First-principles data

compound  symmetry  functional  remark  result  experiment
scheelite-type MoSrO4  -  optB86b-vdW  -  a 5.406 Å; cell length c 11.999 Å  a = 5.371, c = 11.964 Å (tetragonal)
ReB4  P6_3/mmc  RPBE  -  a 2.951 Å; cell length c 10.866 Å  a = 2.93, c = 10.815 Å (hexagonal, puckered boron layers linked by B2 dumbbells, 300 K, synchrotron powder XRD)
In4Ba5Te4S7  Imm2  rVV10  -  a 4.431 Å; unit cell dimension b 39.498 Å; cell length c 7.433 Å  a = 4.376, b = 39.11, c = 7.345 Å (293 K, diffraction, on the paper's own axes)
La2O6S  C2/c  r2SCAN+D4  -  a 14.370 Å; unit cell dimension b 4.274 Å; cell length c 8.360 Å; angle β between lattice vectors a and c 107.03 degrees  a = 14.349, b = 4.285, c = 8.386 Å (powder, neutron and X-ray diffraction, on the paper's own axes)
diamond cubic Sn  -  DFT (LDA)  -  a 6.473 Å  a = 6.491 Å (α, diamond, 298 K)
Ag2Sc  I4/mmm  r2SCAN+D4  -  a 3.519 Å; cell length c 8.882 Å  a = 3.519, c = 8.992 Å (MoSi2 type)
chlorargyrite (AgCl)  -  DFT (LDA)  -  a 5.354 Å  a = 5.556 Å (rock salt)
Zn2PN3  Cmc21  DFT (r2SCAN)  -  a 9.334 Å; unit cell dimension b 5.454 Å; cell length c 4.937 Å  a = 9.418, b = 5.44, c = 4.948 Å (powder X-ray diffraction, on the paper's own axes)
YK3F6  P2_1/c  PBE0  -  a 6.347 Å; unit cell dimension b 6.589 Å; cell length c 10.999 Å; angle β between lattice vectors a and c 124.34 degrees  a = 6.338, b = 6.543 Å (single crystal, single-crystal X-ray diffraction, on the paper's own axes)
chalcopyrite ZnGeAs2  I-42d  r2SCAN0  -  a 5.652 Å; cell length c 11.142 Å  a = 5.67, c = 11.14 Å (chalcopyrite)
LiSrAlF6  P-31c  r2SCAN0  -  a 5.034 Å; cell length c 10.254 Å  a = 5.084, c = 10.21 Å (LiCaAlF6 type)
Sn2P2Se6  P2_1/c  vdW-DF-cx  -  a 6.831 Å; unit cell dimension b 7.617 Å; cell length c 11.532 Å; angle β between lattice vectors a and c 124.63 degrees  a = 6.808, b = 7.682, c = 11.667 Å (single crystal, 293 K, single-crystal X-ray diffraction, on the paper's own axes)
1T-NiTe2  P-3m1  r2SCAN+D4  -  a 3.851 Å; cell length c 5.305 Å  a = 3.869, c = 5.308 Å (melonite, cadmium iodide type)
NdPO4  P21/c  B3LYP  -  a 6.481 Å; unit cell dimension b 7.046 Å; cell length c 8.206 Å; angle β between lattice vectors a and c 125.89 degrees  b = 6.956 Å (powder X-ray diffraction, on the paper's own axes)
K3Mo10O30  C2/m  AM05  -  a 19.088 Å; unit cell dimension b 7.532 Å; cell length c 10.243 Å; angle β between lattice vectors a and c 120.30 degrees  -
Pb2Nb2O15Se4  C2/c  DFT-PBEsol  -  a 26.695 Å; unit cell dimension b 7.027 Å; cell length c 7.661 Å; angle β between lattice vectors a and c 93.97 degrees  -
alpha-KNO3  Pnma  DFT (r2SCAN)  -  a 6.226 Å; unit cell dimension b 5.421 Å; cell length c 9.198 Å  a = 6.431 Å (on the paper's own axes)
rhombohedral Zn2GeO4  -  DFT (LDA)  -  a 14.081 Å; cell length c 9.394 Å  a = 14.233, c = 9.526 Å (undoped, XRD Rietveld refinement)
Tl2O  R-3m  DFT-PBE  -  a 3.624 Å; cell length c 40.011 Å  a = 3.516, c = 37.84 Å (anti-CdI2 polytype, rhombohedral)
CdGeP2 chalcopyrite  -  revPBE+D3  -  a 5.715 Å; cell length c 10.711 Å  a = 5.741, c = 10.775 Å
orthorhombic PdS2  Pbca  MS2  -  a 5.445 Å; unit cell dimension b 5.540 Å; cell length c 8.153 Å  a = 5.46, b = 5.541, c = 7.531 Å (powder, on the paper's own axes)
CuCsS6  P-1  vdW-DF2  -  a 7.497 Å; unit cell dimension b 11.031 Å; cell length c 11.586 Å; interaxial angle alpha 74.29 degrees; angle β between lattice vectors a and c 86.17 degrees; γ 78.66 degrees  -
Sn4As3  R-3m  SCAN  -  a 4.102 Å; cell length c 36.229 Å  a = 4.09, c = 36.06 Å (laitakarite type)
YCsTe3O8  R-3  DFT-PBE  -  a 7.461 Å; cell length c 29.571 Å  a = 7.377, c = 28.933 Å (298 K, diffraction)
orthorhombic W3Al2O12  -  HSE06+D3  D3 may have made this false  a 12.472 Å; unit cell dimension b 9.019 Å; cell length c 9.097 Å  -
ZrIrSn  P-62c  vdW-DF2  -  a 7.564 Å; cell length c 7.621 Å  a = 7.321, c = 7.322 Å (single crystal, single-crystal X-ray diffraction)
orthorhombic GeS2  Fdd2  r2SCAN-L  -  a 11.699 Å; unit cell dimension b 22.674 Å; cell length c 7.193 Å  a = 11.66, b = 22.34, c = 6.86 Å (diffraction, on the paper's own axes)
spinel Cr2CoO4  Fd-3m  DFT (LDA)  -  a 8.098 Å  a = 8.33 Å (spinel, powder, formed by hydrogen reduction of Co-rich spinel, X-ray diffraction)
BaPdI4O12  P1  vdW-DF2  -  a 5.957 Å; unit cell dimension b 7.567 Å; cell length c 8.385 Å; interaxial angle alpha 105.43 degrees; angle β between lattice vectors a and c 95.31 degrees; γ 112.15 degrees  -
theta-Al2Cu  -  DFT-PBEsol  -  a 5.995 Å; cell length c 4.826 Å  a = 6.063, c = 4.872 Å (Al2Cu type (tI12))
Sn5Ba  P6/mmm  HSE06+D3  -  a 5.239 Å; cell length c 6.996 Å  a = 5.37, c = 7.097 Å (hexagonal, single crystal, 300 K, single-crystal X-ray diffraction)
La10OSe14  I4_1/acd  DFT-PBEsol  -  a 15.759 Å; cell length c 20.824 Å  a = 15.92, c = 21.065 Å (293 K, diffraction)